DFT results

Calculations on MgCN2 in R-3m (-2% uniaxial strain along [0001]) with rev-vdW-DF2 yield a calculated energy band gap of 3.9 eV.
With DFT-r2SCAN, we obtain for Zr6Co4AgAu in I4/mmm, #139 (uniaxially strained by +1% along [001], zero transverse strain) a calculated energy band gap of 0.0 eV.
With DFT-PBEsol, we obtain for Sc3C2Ge in P63/mmc, #194 (ε_biax = -2.25% in the (11-20) plane) a calculated energy band gap of 0.0 eV.
With HSE06@PBE, we obtain for PbSnO3 (lead metastannate) in P4mm, #99 a calculated energy band gap of 2.6 eV. In the lab, PbSnO3 (Fd-3m) shows a band gap of 2.8 eV (powder, UV-vis diffuse reflectance).
With HSE06+D3, we obtain for C6H18BGaO in P21/c, #14 a calculated energy band gap of 6.8 eV.
Calculations on CaBePH in P3m1, #156 with DFT-PBEsol yield a calculated energy band gap of 0.9 eV.
With WC, we obtain for ordered Cd0.2Zn0.8S0.2Se0.8 in I-4m2, #119 a calculated energy band gap of 1.0 eV.
With DFT (LDA), we obtain for Sr2Zn2As3 in C2/m, #12 (ε_biax = -1.2% in the (001) plane) a calculated energy band gap of 0.0 eV.
Calculations on Sr2GaSiAs in P21/m, #11 with SOGGA11 (remark: doubtful: the gap is so narrow that the bands may be crossed or inverted) yield a calculated energy band gap of 0.1 eV.
With DFT (LDA), we obtain for Ge6Si5C5 in Cm, #8 a calculated energy band gap of 0.0 eV.
With DFT-r2SCAN, we obtain for In6AlAs2Bi5 in Cm (on the lattice of In6AlAs2Sb5) a calculated energy band gap of 0.0 eV.
Calculations on SnPb5Se5Te in P2/m, #10 (external pressure of 3 GPa) with DFT-HSE06 (remark: doubtful: the gap is so narrow that the bands may be crossed or inverted) yield a calculated energy band gap of 0.1 eV.
Calculations on NbW2Te6 in Cm, #8 with DFT-HSE06 yield a calculated energy band gap of 0.0 eV.
With DFT-HSE06, we obtain for NaTaF6 in Fm-3m (+2% biaxial strain in the (111) plane) a calculated energy band gap of 8.6 eV.
Calculations on Ca2GeS4 in P21/m, #11 (under uniaxial strain of -1.2% in the [001] direction) with DFT-r2SCAN yield a calculated energy band gap of 2.6 eV.
With HSE06+D3(BJ), we obtain for Hf3Se4Te2 in C2/m, #12 (external pressure of 2 GPa) a calculated energy band gap of 0.3 eV.
Calculations on Pt3Cu3Al2 in Pmmm, #47 with DFT-HSE06 yield a calculated energy band gap of 0.0 eV.
Calculations on ScPd in Cmmm, #65 with HSE12s yield a calculated energy band gap of 0.0 eV. In the lab, ScPd (CsCl type, Pm-3m) shows a band gap of 0 eV (a metal, no gap).
With HSE12s, we obtain for Sc8ZrN6 in R-3, #148 (external pressure of 3 GPa) a calculated energy band gap of 0.0 eV.
With DFT-PBEsol, we obtain for ordered NbTiRuAl0.75Ga0.25 in P-43m, #215 a calculated energy band gap of 0.0 eV.
With mBEEF, we obtain for Nb5B6 in Cmmm (-0.8% biaxial strain in the (100) plane) a calculated energy band gap of 0.0 eV.
With PBEsol+DMFT, we obtain for Hf2CrMn in Fm-3m, #225 (under uniaxial strain of -1% in the [111] direction) a calculated energy band gap of 0.0 eV.
Calculations on Co2PdPtNi8 in C2/m, #12 with HSE12s yield a calculated energy band gap of 0.0 eV.
With DFT-HSE06, we obtain for Pd4AuAgSn4 in Pm a calculated energy band gap of 0.0 eV.
Calculations on La3YSc2O9 in P3m1, #156 with HSEsol yield a calculated energy band gap of 5.0 eV.
Calculations on Sr2Au6Sn in Fm-3m with DFT-HSE06 yield a calculated energy band gap of 0.0 eV.
Calculations on In3BN4 in Imm2, #44 with DFT-r2SCAN yield a calculated energy band gap of 0.2 eV.
Calculations on C54 RuAl2 (uniaxially strained by +3.6% along [010], zero transverse strain) with DFT-HSE06 yield a calculated energy band gap of 0.6 eV. Experimentally, unstrained RuAl2 (Fddd) has a band gap of 0.3 eV (polycrystal, 95% dense, Arrhenius fit of resistivity above 500 K).
With DFT-HSE06, we obtain for ordered FeCoPd2As1.5P0.5 in Fmm2, #42 a calculated energy band gap of 0.0 eV.
Calculations on ordered Hg0.75Zn0.25Te in Pc, #7 with DFT-HSE06 yield a calculated energy band gap of 0.4 eV.
Calculations on ordered Mg0.1Hg0.1Zn0.8Se0.6Te0.4 in C2, #5 with DFT-HSE06 yield a calculated energy band gap of 1.7 eV.
Calculations on La4SnPbO10 in P2/m, #10 (uniaxially strained by +4.5% along [010], zero transverse strain) with B3LYP yield a calculated energy band gap of 2.7 eV.